Calculated properties

Formula & Symmetry & System & Functional & Remark & Result & experiment \\
\hline
Ga2Al5As5Bi2 & R3m & - & PBEsol & without LO-TO splitting & highest phonon wavenumber at q = 0 (without LO–TO splitting) 356 1/cm & - \\
ordered K$_{0.25}$Rb$_{0.75}$SrAs & I4mm & - & PBEsol & doubtful & average ε$_{∞}$ 6.157; static refractive index n(0) averaged over directions 2.481 & - \\
ordered PbSe$_{0.5}$Te$_{0.5}$ & R-3m & (0001) in-plane biaxial strain of -1.5% & optB88-vdW & - & energy relative to the unstrained structure 2.998 meV per atom; ⟨σ$_{∥}$⟩ (tension positive) -0.961 GPa & - \\
ordered Mg$_{0.5}$Cd$_{0.5}$SiSb$_{0.5}$P$_{1.5}$ & P1 & - & PBEsol & - & average electron effective mass 0.32 m_e & - \\
Y$_{2}$BiO$_{2}$ (yttrium bismuth oxide) & I4/mmm & uniaxial strain ε = +4.5% along [100] & mBEEF & - & mean density of states in a window of roughly ±0.2 eV centred on E$_{F}$ 0.123 states/eV per atom; uniaxial tensile stress (negative in compression) 3.750 GPa & - \\
CoGaGe (cobalt gallium germanide) & F-43m & - & PBEsol & - & single-crystal elastic constant C44 49.86 GPa; ν$_{H}$ 0.355; polycrystalline P-wave velocity 5.082 km/s; transverse sound velocity v$_{t}$ of the polycrystalline aggregate 2.411 km/s; θ$_{D}$ from the mean sound velocity 331.8 K & - \\
C16 Zr$_{2}$Rh & - & - & HSE06 & - & computed E$_{g}$ 0.00 eV & band gap 0 eV (a metal, no gap) \\
MgS$_{2}$ (magnesium sulfide) & Pnnm & - & PBEsol & without LO-TO splitting & highest phonon wavenumber at q = 0 (without LO–TO splitting) 497 1/cm & - \\
Zr-Ni-Zn-Al compound ZrNiZnAl & P-6m2 & - & r2SCAN & - & mean atomic volume 15.4 Å³ per atom & - \\
Ga3P2As & Imm2 & - & HSE06 & - & computed E$_{g}$ 2.15 eV & - \\
CaH2 & Fm-3m & - & RPA@r²SCAN & - & formation energy -0.62 eV atom⁻¹ & CaH2 (Pnma): formation enthalpy -181 kJ/mol \\
ZrSSe & P2$_{1}$/m & (100) in-plane biaxial strain of -1.5% & PET-OMAD-S+D3(BJ) (machine-learned potential) & - & mean atomic volume 21.2 Å³ per atom & - \\
ordered CsMgP$_{0.5}$As$_{0.5}$ & P4mm & - & PET-OMAD-S (machine-learned potential) & - & mean atomic volume 29.0 Å³ per atom & - \\
La$_{3}$P$_{2}$S & C2/m & - & PBEsol & - & computed E$_{g}$ 0.00 eV & - \\
Hf-Zr-Ti compound HfZrTi$_{4}$ & Immm & - & HSE06 & - & computed E$_{g}$ 0.00 eV & - \\
Ba$_{2}$BeN$_{2}$ (barium beryllium nitride) & I4/mmm & - & mBEEF & - & mean atomic volume 20.5 Å³ per atom & - \\
Ti$_{3}$MoSi$_{2}$ (titanium molybdenum silicide) & Fmm2 & uniaxial strain ε = +2% along [010] & rVV10 & - & computed E$_{g}$ 0.00 eV & - \\
SrTa2O6 & C2/m & - & r2SCAN & - & mean atomic volume 14.7 Å³ per atom & SrTa2O6 (Pnma): volume 13.12 Å³/atom (diffraction) \\
boron monoselenide (BSe) & R-3m & (0001) in-plane biaxial strain of +1% & MACE-MPA-0+D3(BJ) (machine-learned potential) & doubtful: it relaxed to a cell whose proportions differ from the given one's by over 8% & mean atomic volume 18.4 Å³ per atom & - \\
ordered ScOI$_{0.5}$Br$_{0.5}$ & C2/m & - & rVV10 & - & average electron effective mass 2.18 m_e & - \\
TiW$_{2}$SiC$_{4}$ & P3m1 & (0001) in-plane biaxial strain of -1% & HSE06 & - & mean atomic volume 12.0 Å³ per atom & - \\
VNbWP3 & R3 & - & PBEsol & - & mean atomic volume 14.3 Å³ per atom & - \\
ordered Mg$_{0.25}$Cd$_{0.75}$S & P-43m & - & r2SCAN & - & ν$_{H}$ 0.365; polycrystalline P-wave velocity 4.550 km/s; transverse sound velocity v$_{t}$ of the polycrystalline aggregate 2.098 km/s; θ$_{D}$ from the mean sound velocity 241.6 K & - \\
AgCr2BiCl8 & I422 & - & EV93 & not the ground state & largest local spin magnetic moment μ$_{spin}$ 3.682 μ_B & - \\
BaSrAl2Ga2O8 & P-3 & - & r²SCAN+SOC & - & computed minimum direct energy gap 4.322 eV & - \\
Ca-Pd-Zn compound Ca$_{2}$PdZn$_{2}$ & Immm & - & PBEsol & without LO-TO splitting & highest phonon wavenumber at q = 0 (without LO–TO splitting) 228 1/cm & - \\
rhombohedral perovskite lanthanum aluminate & - & (0001) in-plane biaxial strain of -3% & HSE06+BSE & - & RI at 589 nm (incl. excitons) 2.169 & unstrained LaAlO3 (R-3c): refractive index 2 (at 1240 nm, spectroscopic ellipsometry) \\
Co2AgGa2 & P-3m1 & - & PET-OMat-S (machine-learned potential) & - & G$_{Hill}$ 33.50 GPa; Young's modulus (Voigt–Reuss–Hill average) 91.57 GPa; single-crystal elastic constant C11 155.7 GPa; single-crystal elastic constant C12 109.6 GPa; single-crystal elastic constant C13 58.94 GPa; single-crystal elastic constant C33 270.4 GPa & - \\
Ba-Ag-Sn compound BaAgSn & P-6m2 & - & SevenNet-0 (machine-learned potential) & doubtful: it relaxed to a cell whose proportions differ from the given one's by over 8% & mean atomic volume 33.5 Å³ per atom & - \\
NaBrCl$_{2}$ & R-3m & - & vdW-DF-cx & without LO-TO splitting & highest phonon wavenumber at q = 0 (without LO–TO splitting) 266 1/cm & - \\
ordered Mg$_{1.5}$Zn$_{0.5}$GeO$_{3}$ & Pm & with the lattice vectors of Mg$_{3}$Sn$_{2}$ZnO$_{6}$ & r²SCAN+rVV10 & - & computed minimum direct energy gap 2.578 eV & - \\
GaBiIn2S6 & Cm & - & r²SCAN+D3(BJ) & - & directional harmonic mean hole mass ⟨1/m$_{h}$*⟩⁻¹ 0.863 m_e; maximum phonon frequency at Γ (simulation cell) 349.8 1/cm & - \\